| Formula | Space group | Case | measured | Method | Remark | Result |
|---|---|---|---|---|---|---|
| Pb2SbTaO6 | Amm2 | - | - | GGA-PBEsol | - | directionally averaged hole effective mass (harmonic mean) 0.480 m0 |
| 3R-WS₂ | R3m, no. 160 | at 1.5 GPa | - | PET-OMAD-S+D3(BJ) (machine-learned potential) | - | lowest optical-branch frequency at the BZ center (negative for an imaginary mode) 294.0 cm-1 |
| Ag₃Cu₃Sn₂ | Pmm2, no. 25 | (001) biaxial strain, ε = -2% | - | GGA-PBEsol | - | lattice parameter a 4.396 angstrom; unit cell dimension b 5.688 angstrom; c 5.118 angstrom; mass density 9.755 g cm⁻³; mean nearest-neighbour (NN) spacing 2.715 angstrom; shortest bond length from Ag to its first coordination sphere 2.715 angstrom |
| ilmenite-type ZnSiO₃ | - | - | ZnSiO3 (C2/c): volume = 11.05 Å³/atom (diffraction) | rigid-ion Morse (force field) | - | volume 9.1 Å^3/atom |
| GaAl₃O₆ | R3, no. 146 | - | GaAl3O6 (alloy, R-3c): band gap = 7.88 eV (film, XPS energy-loss onset) | revPBE | - | computed minimum direct band gap 4.676 eV |
| rock salt PbTe | Fm3̄m, no. 225 | - | volume = 33.36 Å³/atom (120 K, diffraction) | GGA-PBEsol | - | volume 33.2 Å^3/atom |
| RbOH | Cmcm, no. 63 | - | - | r²SCAN | without LO-TO splitting | top zone-centre optical mode 3792 cm-1 |
| Pb₇S₂Se₅ | Immm, no. 71 | - | - | PET-MAD-S 1.6 (machine-learned potential) | - | volume 28.8 Å^3/atom |